Simulation summary

We ran PET-OMat-S (machine-learned potential) on NbWSi (P-62m) (remark: without LO-TO splitting) and found that its maximum zone-center phonon frequency (no LO-TO splitting) is 463 1/cm.
We ran MACE-MPA-0+D3(BJ) (machine-learned potential) on alpha-GaN (+1.5% biaxial strain parallel to (11-20)) (remark: without LO-TO splitting) and found that its maximum zone-center phonon frequency (no LO-TO splitting) is 648 1/cm. Experimentally, unstrained GaN (P63mc) has a highest zone-centre phonon of 692 cm⁻¹ (300 K, inelastic x-ray scattering).
When ordered GaSe₀.₅S₀.₅ (R3m, rhombohedral) is calculated with PET-MAD-S 1.6+D3(BJ) (machine-learned potential) (remark: without LO-TO splitting), the maximum zone-center phonon frequency (no LO-TO splitting) is 340 1/cm. Measurements on GaSe0.5S0.5 (alloy, layered hexagonal, P63/mmc) find a highest zone-centre phonon of 340 cm⁻¹ (Raman spectroscopy).
When B2 TiRu (Pm-3m, cubic) (uniaxial strain ε = +3% along [001]) is calculated with DFT-PBEsol (remark: without LO-TO splitting), the maximum zone-center phonon frequency (no LO-TO splitting) is 222 1/cm.
When HfSiC₂ (Cm, monoclinic) is calculated with SevenNet-0 (machine-learned potential) (remark: without LO-TO splitting), the maximum zone-center phonon frequency (no LO-TO splitting) is 878 1/cm.
We ran SevenNet-0 (machine-learned potential) on Sn₂FeNbO₆ (P4/mmm, tetragonal) (remark: not the ground state; without LO-TO splitting) and found that its maximum zone-center phonon frequency (no LO-TO splitting) is 614 1/cm.
We ran DFT-PBE on RuCu₃ (Fm-3m, cubic) (remark: without LO-TO splitting) and found that its maximum zone-center phonon frequency (no LO-TO splitting) is 218 1/cm.
When SnZnSe₂ (R-3m, rhombohedral) is calculated with DFT-PBEsol (remark: without LO-TO splitting), the maximum zone-center phonon frequency (no LO-TO splitting) is 155 1/cm.
We ran DFT-PBEsol on BaCdPb₂ (Amm2, orthorhombic) (remark: without LO-TO splitting) and found that its maximum zone-center phonon frequency (no LO-TO splitting) is 109 1/cm.
We ran DFT-r2SCAN on w-BN (P63mc) (remark: without LO-TO splitting) and found that its maximum zone-center phonon frequency (no LO-TO splitting) is 1145 1/cm. In the lab, BN (hexagonal, P63/mmc) shows a highest zone-centre phonon of 1370 cm⁻¹ (Lorentz oscillator parameters from literature infrared data).
When HfSn₃O₈ (P-4m2, tetragonal) is calculated with DFT-PBEsol (remark: without LO-TO splitting), the maximum zone-center phonon frequency (no LO-TO splitting) is 701 1/cm.
We ran SevenNet-0 (machine-learned potential) on Ni₃Si₅Sb (P3m1, trigonal) (remark: without LO-TO splitting) and found that its maximum zone-center phonon frequency (no LO-TO splitting) is 371 1/cm.